Crystal	Symmetry	Case	Method	Remark	Result	observed
NbWMo2S8	Pm	-	PBE+D3(BJ)	-	mean layer spacing 5.889 angstrom	-
ordered HfS1.5Se0.5	Cm	-	PBE+D3(BJ)	-	hole effective mass (harmonic mean over directions) 0.389 m0	-
Mn2P	P-62m	B substituting for P (site 1 of 2), 1 in 9	PBE	-	density of states N(E) averaged over approximately E_F ± 0.4 eV 0.827 states/eV per atom; spin polarization near the Fermi level 24.57 %; total magnetic moment per cell 28.84 μB; largest local magnetic moment (spin contribution) 2.526 μB	-
ordered PbSi1.5Ge2.5	I-4m2	P_Ge (site 1 of 3), with 20% phosphorus	PBE	-	density of states N(E) averaged over approximately E_F ± 0.4 eV 0.267 states/eV per atom	-
Cu3TaSe4	P-43m	S_Se, substitution level 1/16	HSE06	-	calculated widest band gap in the vicinity of the Fermi level 2.415 eV; calculated energy separation between the highest filled and lowest empty states 2.415 eV	undoped Cu3TaSe4 (P-43m): band gap 2.43 eV (powder, optical absorption)
SnGe2SeTe2(11-20) surface	P3m1	4.2 Å thick layer	HSE06@PBE	-	calculated E_g (direct) 1.421 eV	-
CoAl(10-10) surface	R-3m	3.9 Å thick layer	revPBE	doubtful: it includes the strain energy of another functional's geometry	surface formation energy 1.8 J m-2	-
CrNb2CN2	Immm	-	PBEsol	-	net spin moment 0.3 μ_B/atom	-
ordered Sn0.5Si0.5C(11-20) surface	R3m	10.0 Å thick layer	PBEsol	-	calculated E_g (direct) 0.652 eV	-
TiPdZn2	P4/mmm	In_Zn, with 6.25% indium	PBEsol	-	density of states N(E) averaged over approximately E_F ± 0.4 eV 0.750 states/eV per atom	-
shandite-type Co3In2S2	-	N_i^{×}, 28-atom cell, μ_i = μ_i(pure element)	PBEsol	-	formation energy 0.9 eV	-
ordered Ge0.375Si0.625	Amm2	-	PBEsol	-	Debye temperature Θ_D from the average sound velocity 483.2 K	-
ordered LiCl0.75Br0.25	Cmmm	Cl_Li^{×} (next to 1 Br and 5 Cl), 32-atom cell, μ_i = μ_i(pure element)	PET-OMat-S (machine-learned potential)	-	formation energy 4.2 eV	-
chalcopyrite BeSiAs2	-	-	PET-OMat-S (machine-learned potential)	-	volume 19 Å³/atom	-
SiGe3As4O2	P1	-	MACE-MPA-0 (machine-learned potential)	-	polycrystalline shear wave velocity 2.229 km/s; Debye temperature Θ_D from the average sound velocity 260.9 K	-
TaNbP2	Pmm2	(010) surface, 11.6 Å film	r²SCAN	-	calculated electronic band gap 0.0 eV	-
hexagonal diamond Si(0001) surface	-	film thickness: 12.7 Å, termination: H	PBE	-	electron affinity 3.8 eV	-
InAlAsSb(11-20) surface	R3m	4.4 Å thick layer	PBEsol	-	valence band maximum below the vacuum level 5.2 eV	-
Ga3PAs2	P3m1	Vac_P^{×} (site 2 of 2), 36-atom cell, μ_i = μ_i(pure element)	PBE	-	formation energy 3.2 eV	-
Ge2Si	P3m1	-	PET-OMat-S (machine-learned potential)	-	volume 23 Å³/atom	-
K2AgBi	Cmcm	-	PBE	doubtful	static k value 14	-
WTaS2Se2	P3m1	W_Ta^{×}, supercell of 24 atoms	PBE+D3(BJ)	-	average nearest-neighbor outward relaxation at the defect site -0.029 angstrom; greatest distance moved by any host atom 0.048 angstrom	-
rock-salt RbCl(001) surface	-	16.3 Å thick layer	PET-OMat-S+D3(BJ) (machine-learned potential)	-	surface formation energy 0.2 J m-2	-
CdCl2	-	2D form	HSE06	-	calculated widest band gap in the vicinity of the Fermi level 5.173 eV; calculated energy separation between the highest filled and lowest empty states 5.173 eV	-
MoGeSi(110) surface	I4mm	9.3 Å thick layer	PBE	-	average nearest-neighbour interatomic distance 2.565 angstrom; height difference between the highest and lowest nuclei in the film 7.180 angstrom; shortest nearest-neighbor distance 2.517 angstrom	-
CdZnIn4O8	F-43m	-	PBEsol	-	unit-cell parameter a 9.050 angstrom	-
Al3As2Sb	Imm2	Si_Sb, substitution level 1/5	PET-OMat-S (machine-learned potential)	-	ΔE_sub 0.9 eV	-
Hf5ZrN8	I-4	-	PBE	-	ΔH_mix relative to Hf3N4 (I-43d) and Zr3N4 (I-43d) 0.228 meV atom⁻¹	-
cubic SrTiO3	-	Vac_Ti^{×}, 40-atom cell, μ_i = μ_i(pure element)	PBE	-	formation energy 14.5 eV	-
Al2InGaN3As	Amm2	-	LDA	doubtful: it includes the strain energy of another functional's geometry	ΔH_mix relative to In3GaN3As (Amm2) and Al3GaN3As (Amm2) -63.35 meV atom⁻¹	-
ordered Si0.5Ge0.5O2(100) surface	Cmmm	9.2 Å thick layer	PW91	-	valence band maximum below the vacuum level 7.9 eV	-
Si4Ge3C	P-43m	-	PBEsol	-	volume 18 Å³/atom	-